Calculated properties

| Crystal | Space group | System | experiment | Functional | Remark | Result |
|---|---|---|---|---|---|---|
| tetragonal ZnSiSe<sub>3</sub> | I-42d | wavelength: 355, thickness: 2000, diameter: 50, bias: 3, gap: HSE06, bands: semilocal | - | AMSET (on r2SCAN's bands) | - | electron drift mobility in the photodiode 94.7 cm2/V·s; μ<sub>h</sub> (photodiode) 7.8 cm2/V·s |
| orthorhombic CdPtNiMgCa<sub>8</sub> | Imm2 | wavelength: 633, thickness: 10 | - | r²SCAN | - | smallest principal value of ħω_p 2.22 eV; principal plasma energy ratio ħω_p,mid/ħω_p,max 0.99; R(633 nm) 69 %; LSPR quality factor −ε′/ε″ (λ = 633 nm) 0.99; L* value 86; CIE a* -2 |
| orthorhombic IrRuCa (110) | Imma | - | - | r²SCAN | - | E<sub>vac</sub> − E<sub>F</sub> 3.66 eV |
| Sc2Mo3Ni | R-3m | - | - | r²SCAN | - | D<sub>calc</sub> 7.12 g/cm3; cohesive energy 5.01 eV/atom; total DOS at the Fermi energy 0.774 per eV per atom |
| tetragonal Co<sub>2</sub>KS<sub>2</sub> | I4/mmm | - | - | r²SCAN | the magnetic order is undecided | largest site-resolved magnetic moment 2.20 μ_B; J<sub>s</sub> 0.00 T; unsigned degree of spin polarisation at E<sub>F</sub> 0.00 %; E(lowest non-FM order) − E(FM) -1 meV per magnetic atom |
| trigonal MgThAsN | P3m1 | - | - | r²SCAN | - | D<sub>calc</sub> 6.93 g/cm3; formation energy with respect to competing phases 109 meV per atom; cohesive energy 5.21 eV/atom |
| orthorhombic SnIn<sub>2</sub>CdN<sub>4</sub> | Pmn2<sub>1</sub> | gap: HSE06, wavelength: 193, period: 100, width: 30, height: 150 | - | an index that was given by hand | with an index that was given by hand | extinction ratio of the wire-grid polariser at a wavelength of 193 nm 52.9 dB; transmittance of the wire-grid polariser at a wavelength of 193 nm 27 %; n<sub>film</sub>(193 nm) 2.23; film extinction coefficient at 193 nm 1.19 |
| tetragonal MgPb<sub>4</sub>Se<sub>5</sub> | I4/m | - | - | HSE06 | - | calculated minimum direct energy gap 1.43 eV |
| cubic Pt<sub>3</sub>SrO<sub>4</sub> | Pm-3n | - | - | r²SCAN | - | D<sub>calc</sub> 12.08 g/cm3; formation energy with respect to competing phases 54 meV per atom; cohesive energy 4.99 eV/atom; total DOS at the Fermi energy 0.13 per eV per atom |
| CaCu2SnGeTe4 | Cm | - | - | HSE06 | - | calculated minimum direct energy gap 0.92 eV |
| trigonal MnLiF<sub>3</sub> | P3c1 | - | - | r2SCAN+U, at 0 K, by one route | - | P<sub>sp</sub> 56.5 μC/cm² |
| monoclinic PtSrH<sub>3</sub> | C2/c | - | - | DD-r2SCANH with spin-orbit coupling | - | DD-r2SCANH minimum direct gap minus fundamental gap 0.11 eV |
| NiZr(BO3)2 | R-3 | (01-12) surface | - | r2SCAN+U | - | ionization potential (IP) 7.95 eV |
| monoclinic Zn<sub>3</sub>Te<sub>2</sub>S | P2<sub>1</sub> | - | - | r2SCANh | - | calculated band gap E<sub>g</sub> 2.44 eV |
| orthorhombic Ni<sub>2</sub>SeO<sub>3</sub>Cl<sub>2</sub> | Pnma | - | - | r2SCAN+U | - | bulk modulus B 70 GPa |
| rhombohedral MoSiN<sub>4</sub> | R3m | - | - | HSE06 with spin-orbit coupling where it matters, at 300 K | - | hole density-of-states effective mass (HSE06) 1.85 mₑ |
| cubic Sn<sub>3</sub>CoF<sub>3</sub> | Im-3 | element: Sn | - | r2SCAN+rVV10, harmonic | - | RMS displacement of Sn along one axis at 298 K (r2SCAN) 0.084 Å |
| orthorhombic CdGeAs<sub>2</sub> | Pna2<sub>1</sub> | - | CdGeAs2 (I-42d): bulk modulus = 69.7 GPa | r2SCAN+rVV10 | - | bulk modulus B 64 GPa |
| AlSiAsO5 | C2/c | - | - | HSE06 | - | calculated minimum direct energy gap 5.26 eV |
| Zr2TaBeB5 | P3m1 | - | - | r²SCAN | - | shear modulus 230 GPa; modulus of elasticity 525 GPa |
| monoclinic AgNa<sub>4</sub>PO<sub>4</sub> | P2<sub>1</sub>/c | - | - | r²SCAN | - | volume 14.9 Å^3/atom |
| tetragonal AlCuGeSe<sub>4</sub> | I-4 | - | - | r²SCAN | - | calculated minimum direct energy gap 1.39 eV |
| ZnIn2GeN4 | I-42m | - | - | r2SCAN, of the electrons alone, at long wavelengths | - | optical birefringence 0.005; refr. index 2.649 |
| rhombohedral PbGeTeS | R3m | - | - | r2SCAN+rVV10 | - | magnetization M 0.00 μB/atom |
| tetragonal Ga<sub>4</sub>MnZnS<sub>8</sub> | P-4 | - | - | r²SCAN | the magnetic order is undecided | largest site-resolved magnetic moment 4.18 μ_B; J<sub>s</sub> 0.00 T; E(lowest non-FM order) − E(FM) -7 meV per magnetic atom |
| monoclinic MoCaSr<sub>2</sub>O<sub>6</sub> | P2<sub>1</sub>/c | - | volume = 13.79 Å³/atom (diffraction) | r²SCAN | - | volume 13.8 Å^3/atom |
| tetragonal GeW<sub>2</sub>O<sub>6</sub> | P4<sub>2</sub>/mnm | temperature: 300 | - | HSE06 | - | largest eigenvalue of the κ<sub>l</sub> tensor at 300 K (HSE06 + BTE) 23.76 W m⁻¹ K⁻¹; direction-averaged LTC in the isotopically pure limit at 300 K (phonon BTE at the HSE06 level) 21.45 W m⁻¹ K⁻¹; four-phonon scattering fraction for heat-carrying phonons at 300 K (BTE, HSE06) 3.9 %; thermal-conductivity-weighted median phonon mean free path at 300 K from HSE06 BTE calculations 70.0 nm; lattice thermal conductivity κ<sub>a</sub> at 300 K (Boltzmann transport, HSE06 hybrid functional) 19.70 W m⁻¹ K⁻¹; lattice thermal conductivity along the b axis at 300 K from the Boltzmann transport equation with HSE06 19.70 W m⁻¹ K⁻¹ |
| AlS | R3m | - | - | HSE06+D3 | - | heat of formation -0.97 eV/atom |
| rhombohedral InSbTe<sub>3</sub> | R3m | - | - | r²SCAN | - | calculated band gap E<sub>g</sub> 0.67 eV |
| tetragonal Ni<sub>2</sub>ThSi<sub>2</sub> (112) | I4/mmm | spin polarisation off | - | GGA-PBEsol | - | surface energy σ 1.91 J m-2 |
| Zn5BeSe4Br4 | P222 | - | - | r²SCAN | - | effective mass of electrons 0.30 mₑ |
| tetragonal LiSiBS<sub>4</sub> | I-4 | - | - | r²SCAN | - | heat of formation -0.84 eV/atom |